First-principles data

PBE gives WNbCSi (Pmm2) a density of electronic states g(E) within roughly 0.2 eV on either side of the Fermi level of 0.461 states/eV per atom and a mean Fermi speed of 3.958 10⁵ m/s.
LDA gives indium gallium nitride (In2GaN3) (I4/mmm) (remark: doubtful) an average electron effective mass of 0.24 mₑ.
r2SCAN predicts that AlB2-type ScB2 (P6/mmm) has an atomic volume of 10 Å3/atom. Measurements on it find a volume of 10.08 Å³/atom (diffraction).
PBEsol gives CsCl-type RhAl an atomic volume of 13 Å3/atom.
PET-OMAD-S (machine-learned potential) gives B2 MgAg (remark: without LO-TO splitting) a highest optical phonon frequency at Γ of 210 cm⁻¹.
PBE predicts that CaC2-type SrC2 (uniaxial strain ε = -2% along [110]) has an atomic volume of 19 Å3/atom. In the lab, unstrained SrC2 (I4/mmm) shows a volume of 19.09 Å³/atom (diffraction).
LDA predicts that K2HCl (P4/mmm) has an atomic volume of 26 Å3/atom.
LDA predicts that hexagonal CdTe has an atomic volume of 33 Å3/atom. In the lab, CdTe (F-43m) shows a volume of 34.01 Å³/atom (diffraction).
PET-OMat-S (machine-learned potential) gives hafnium platinum silicide (HfPtSi) (F-43m) (-1.2% isotropic strain within the (001) plane) an energy relative to the unstrained structure of 4.306 meV per atom and an average in-plane stress (σxx + σyy)/2 (tensile > 0) of -3.066 GPa.
PBEsol gives 3C-SiC (F-43m) (-2% uniaxial strain along [110]) an incompressibility of 234 GPa. When unstrained SiC (3C zinc blende, F-43m) is measured, the bulk modulus is 237 GPa (powder XRD in diamond anvil cell).
PBE0 gives CsCl-type RbBr a computed minimum direct band gap of 6.168 eV. Measurements on RbBr (Fm-3m) find a band gap of 7.7 eV (single crystal).
PET-OMAD-S (machine-learned potential) predicts that B20 CoSi (P213) (remark: without LO-TO splitting) has a highest optical phonon frequency at Γ of 434 cm⁻¹. Experimentally, it has a highest zone-centre phonon of 423.4 cm⁻¹ (B20 cubic, single crystal, 40 K, inelastic neutron scattering).
r2SCAN gives hafnium tantalum tungsten nitride (Hf2TaWN2) (P4mm) an atomic volume of 14 Å3/atom.
GFN1-xTB (tight binding) predicts that Ru (at a pressure of 3 GPa) (remark: without LO-TO splitting) has a highest optical phonon frequency at Γ of 213 cm⁻¹.
r2SCAN+D3(BJ) predicts that InAl3P4 (P-4m2) has a computed minimum direct band gap of 1.906 eV.
GFN1-xTB (tight binding) predicts that W (-1% isotropic strain within the (001) plane) has an energy relative to the unstrained structure of 4.594 meV per atom and an average in-plane stress (σxx + σyy)/2 (tensile > 0) of -4.280 GPa.
LDA gives strontium magnesium nitride (SrMg2N2) (P-3m1) (-0.8% isotropic strain within the (0001) plane) an average electron effective mass of 0.51 mₑ.
PBEsol gives W2NbCN2 (P3m1) a mass per unit volume of 13.37 g/cm³, a mean nearest-neighbour distance of 2.170 Å, a cell length a of 2.899 Å, a unit cell dimension c of 8.542 Å and an average nearest-neighbor distance at the 6-coordinate W site of 2.170 Å.
PBEsol gives α-LiAlO2 (R-3m) an atomic volume of 8 Å3/atom. Measurements on LiAlO2 (P41212) find a volume of 10.52 Å³/atom (diffraction).
GW (G₀W₀@PBE) predicts that MgB2C2 (P-3m1) has a computed minimum direct band gap of 3.872 eV.
PBEsol predicts that B1 SrTe (+2.4% biaxial (110) strain at constant perpendicular cell length) has a directionally averaged hole effective mass (harmonic mean) of 0.339 mₑ, an energy relative to the unstrained structure of 10.21 meV per atom and an average in-plane stress (σxx + σyy)/2 (tensile > 0) of 1.821 GPa.
PBEsol gives magnesium antimonide (Mg3Sb2) (P-3m1) (uniaxial strain ε = -1% along [11-20]) (remark: doubtful: the gap is so narrow that the bands may be crossed or inverted) a computed minimum direct band gap of 1.116 eV.
HSE06@PBE gives cotunnite-type BaCl2 a computed minimum direct band gap of 6.332 eV.
PBEsol predicts that zinc-blende BeSe (F-43m) (uniaxial strain ε = +2.4% along [110]) has a longitudinal sound velocity vl (polycrystalline) of 5.848 km/s, a polycrystalline transverse sound velocity of 3.513 km/s and an elastic Debye temperature θD of 449.1 K.